First-principles data

| Crystal | Symmetry | System | Functional | Remark | Result | observed |
|---|---|---|---|---|---|---|
| InGaP2 | P3m1 | biaxially strained by +4.5% in the (0001) plane | PET-OMat-S+D3(BJ) (machine-learned potential) | without LO-TO splitting | highest Γ-point phonon frequency 348 cm-1 | unstrained InGaP2 (alloy, F-43m): highest zone-centre phonon 372 cm⁻¹ (infrared transmission) |
| Ti3NiSi4 | Pmc21 | +1% biaxial strain in the (001) plane | rSCAN | - | mean density of states in a window of roughly ±0.4 eV centred on EF 0.513 states/eV per atom; E_strain 1.972 meV/atom; mean in-plane stress σ∥ (positive = tensile) 2.300 GPa | - |
| ZrSnS4 | - | two-dimensional crystal | DFT-PBEsol | - | softest optical mode frequency at q = 0 (negative if unstable) 27.93 cm-1 | - |
| Li5PS4Cl2 | Amm2 | - | DFT-PBEsol | - | calculated band gap 2.59 eV | - |
| TaVSe5 | I4mm | at a pressure of 4 GPa | DFT-PBEsol | - | (V − V0)/V0 -9.171 % | - |
| V2TiC3 | P-3m1 | - | revPBE | doubtful: it includes the strain energy of another functional's geometry | ΔEf -0.63 eV atom⁻¹ | - |
| InS | - | sheet | DFT-PBEsol | - | valence band maximum below the vacuum level 5.76 eV | - |
| AlB2N2P | P3m1 | - | SCAN | doubtful | hole eff. mass (directional harmonic avg.) 0.380 m₀ | - |
| Ta2NbWC4 | P-6m2 | -3% biaxial strain in the (0001) plane, other dimensions held | MACE-MPA-0 (machine-learned potential) | - | E_strain 54.89 meV/atom; mean in-plane stress σ∥ (positive = tensile) -29.15 GPa | - |
| Pb3Si7 | R3m | - | DFT (LDA) | doubtful: it includes the strain energy of another functional's geometry | ΔEf 0.32 eV atom⁻¹ | - |
| YZrCl2 | - | two-dimensional crystal, in-plane εxx = εyy = +1.2% | PET-MAD-S 1.6 (machine-learned potential) | - | E_strain 2.453 meV/atom; average in-plane stress (tensile positive) 1.150 N/m | - |
| YGaN2 | P3m1 | - | DFT-PBEsol | doubtful | static relative permittivity 14.4 | - |
| PtTaRu2 | Fm-3m | - | SCAN | - | mean density of states in a window of roughly ±0.2 eV centred on EF 1.170 states/eV per atom; avg. Fermi velocity vF 3.077 10⁵ m/s | - |
| HgTiPt2 | Fm-3m | - | DFT-r2SCAN | - | mean density of states in a window of roughly ±0.2 eV centred on EF 0.607 states/eV per atom; avg. Fermi velocity vF 5.160 10⁵ m/s | - |
| SiGe | R-3m | - | MACE-MPA-0 (machine-learned potential) | without LO-TO splitting | highest Γ-point phonon frequency 406 cm-1 | Si0.5Ge0.5 (diamond-type random alloy, Fd-3m): highest zone-centre phonon 490 cm⁻¹ (film, 300 K, Raman scattering) |
| zinc oxide | P63/mmc | - | DFT (LDA) | - | ΔEf -1.41 eV atom⁻¹ | ZnO (zincite, P63mc): formation enthalpy -83.7 kcal/mol (298 K) |